{"formula": "rhombohedral CrCl₃", "xc": "DFT-r2SCAN", "energy of formation [eV/atom]": -1.5, "measured": "CrCl3 (phase not stated): formation enthalpy -132 kcal/mol (298 K)"}
{"formula": "cesium molybdenum iodide CsMoI₄", "sg": "R3m, rhombohedral", "xc": "r2SCAN+rVV10", "largest atomic moment [μB]": 2.23, "magnetisation [T]": 0.00, "lead of parallel spins over the best other order [meV per magnetic atom]": -110}
{"formula": "S₃O₄Cl₆", "sg": "C2, monoclinic", "xc": "DFT-HSE06", "computed least direct gap [eV]": 4.08}
{"formula": "cesium phosphide Cs₂P₃", "sg": "Fmmm, orthorhombic", "xc": "DFT-PBE", "energy of formation [eV/atom]": -0.5}
{"formula": "SiAs₂O₄F₂", "sg": "P1, triclinic", "xc": "DFT-PBE", "density [g/cm³]": 2.46, "energy above competing phases [meV/atom]": 21, "cohesive energy [eV/atom]": 4.80}
{"formula": "intermetallic PaMg₂", "sg": "R3̄m, rhombohedral", "xc": "DFT-r2SCAN", "density [g/cm³]": 6.35, "energy above competing phases [meV/atom]": 247, "cohesive energy [eV/atom]": 3.02, "states at Fermi level [per eV per atom]": 0.78}
{"formula": "thallium lanthanum fluoride TlLaF₆", "sg": "C2/m, monoclinic", "xc": "DFT-r2SCAN", "volume [Å³/atom]": 13}
{"formula": "anticotunnite Li₂S", "xc": "DFT-PBE", "bulk modulus [GPa]": 40, "measured": "bulk modulus 137 GPa (anti-PbCl2 type)"}
{"formula": "Y₂Co₂GeC", "sg": "Immm, orthorhombic", "xc": "DFT-r2SCAN", "density [g/cm³]": 6.26, "energy above competing phases [meV/atom]": 62, "cohesive energy [eV/atom]": 5.34, "states at Fermi level [per eV per atom]": 0.51}
{"formula": "molybdenum nitride MoN", "sg": "Cmce, orthorhombic", "case": "without spin polarization", "xc": "DFT-r2SCAN", "energy of formation [eV/atom]": -0.5, "measured": "MoN (phase not stated): formation enthalpy -17 kcal/mol"}
{"formula": "FeTiSbO6", "sg": "R3", "xc": "r2SCAN+U", "volume [Å³/atom]": 12}
{"formula": "Be2(BO3)F", "sg": "R32", "xc": "DFT-HSE06", "computed band gap [eV]": 8.2}
{"formula": "copper gallium telluride CuGaTe₂", "sg": "Pna2₁, orthorhombic", "xc": "DFT-r2SCAN", "energy of formation [eV/atom]": -0.3, "measured": "CuGaTe2 (I-42d): formation enthalpy -168.2 kJ/mol"}
{"formula": "cesium lanthanum iridium oxide CsLaIrO₆", "sg": "P312, trigonal", "xc": "DFT-PBE", "density [g/cm³]": 4.81, "energy above competing phases [meV/atom]": 56, "cohesive energy [eV/atom]": 4.93}
{"formula": "sodium cadmium arsenide NaCd₄As₃", "sg": "P3̄m1, trigonal", "xc": "DFT-r2SCAN", "net moment [μB/atom]": 0.0}
{"formula": "lanthanum palladium silicide LaPdSi", "sg": "P6₃/mmc, hexagonal", "xc": "DFT-r2SCAN", "density [g/cm³]": 6.71, "energy above competing phases [meV/atom]": 23, "cohesive energy [eV/atom]": 5.20, "states at Fermi level [per eV per atom]": 0.76}
{"formula": "sodium gallium titanium oxide NaGaTi₂O₆", "sg": "Amm2, orthorhombic", "case": "compare: mixture", "xc": "RPBE against the same mixture", "energy in RPBE above the mixture of its competing phases [meV per atom]": 28}
{"formula": "intermetallic Y₃IrAl₅", "sg": "P6̄2m, hexagonal", "xc": "DFT-r2SCAN", "energy of formation [eV/atom]": -0.7}
{"formula": "potassium iodide K₅I₄", "sg": "C2/m, monoclinic", "xc": "r2SCAN+rVV10", "volume [Å³/atom]": 48}
{"formula": "rubidium copper oxide RbCuO₂", "sg": "Pmmm, orthorhombic", "xc": "r2SCAN+rVV10", "volume [Å³/atom]": 15, "measured": "RbCuO2 (Cmcm): volume 19.50 Å³/atom (diffraction)"}
{"formula": "ordered Rb₀.₅K₀.₅Br", "sg": "Fm3̄m, cubic", "xc": "an optimally tuned hybrid (PBE-based)", "tuned share of exact exchange at short range [%]": 49.8, "spread of the Wannier function that it's tuned on [Å²]": 1.87}
{"formula": "MnBO₃", "sg": "R3̄, rhombohedral", "xc": "r2SCAN+U", "largest atomic moment [μB]": 4.21, "magnetisation [T]": 1.02, "lead of parallel spins over the best other order [meV per magnetic atom]": 18}
{"formula": "Mn11SiO24", "sg": "P2", "case": "compare: mixture", "xc": "RPBE against the same mixture", "energy in RPBE above the mixture of its competing phases [meV per atom]": 46}
{"formula": "FeTcO3", "sg": "Pna21", "xc": "DFT-HSE06", "energy of formation [eV/atom]": -1.5}